First-principles data

hexagonal In$_2$GeSe$_4$ (P6$_3$mc, No. 186) by r2SCAN+rVV10 -> volume 24.6 A^3/atom
cubic Si$_5$P$_6$H$_2$ (I$\bar{4}$3m, No. 217) by r²SCAN -> net spin moment 0.00 μB/atom
monoclinic ordered Sn$_{0.5}$Ge$_{0.5}$Te (P2/m, No. 10) by HSE -> calculated lowest direct bandgap 0.62 eV
cubic KSrTiTaO$_6$ (F$\bar{4}$3m, No. 216) by r²SCAN -> D$_{calc}$ 6.07 g/cm3, decomposition energy (negative if stable) 17 meV per atom, cohesive energy (E$_{coh}$) 6.41 eV per atom
triclinic Gd$_4$Ti$_3$O$_{12}$ (P$\bar{1}$, No. 2) by r²SCAN -> bulk elastic modulus 182 GPa
monoclinic BAsO$_3$ (Cc, No. 9) by r²SCAN (remark: without LO-TO splitting) -> highest Γ-point phonon frequency 1420 cm⁻¹
Ta4WAs5 (I41) by r2SCAN, with independent particles -> optical constant k of the film at 193 nm 2.75, thin-film refractive index (n) at λ = 193 nm 2.51, film thickness required to reach an optical density of 3 at 193 nm 37 nm
tetragonal MgAuZn (P4/nmm, No. 129) by r²SCAN -> hyperbolic bandwidth 0.00 eV, chroma C* 5, CIE 1976 lightness (L*) 93, color coordinate a* -1, CIELAB b* 5, minimum plasma energy over polarizations 7.49 eV
monoclinic SrCrO$_4$ (strontium chromate) (P2$_1$/c, No. 14) by HSE -> calculated bandgap 4.28 eV [expt.: band gap = 2.44 eV (powder, UV-visible diffuse reflectance)]
monoclinic CsTlIn$_2$Te$_4$ (C2/c, No. 15) by r2SCAN+rVV10 -> net spin moment 0.00 μB/atom
monoclinic Au$_2$InSb (Pm, No. 6) by r²SCAN -> volume 22.1 A^3/atom
orthorhombic Y$_3$InSe$_6$ (Cmc2$_1$, No. 36) by derived from AMSET without the carriers' screening of phonons (r2SCAN's bands fitted to HSE06's, with spin-orbit coupling), and from the phonons' Boltzmann equation (r2SCAN+rVV10) -> dimensionless figure of merit at 900 K, optimized over hole concentration, with the phonon thermal conductivity scaled from 300 K 0.38